Calculated properties

| Formula | Space group | System | Theory | Remark | Average volume per atom [A^3/atom] | experiment |
|---|---|---|---|---|---|---|
| CsFeS<sub>2</sub> | Immm | +1% [010] uniaxial strain | DFT (PBE) | doubtful: it relaxed to a cell whose proportions differ from the given one's by over 8% | 30.0 | unstrained CsFeS2 (Immm): volume 28.79 Å³/atom (diffraction) |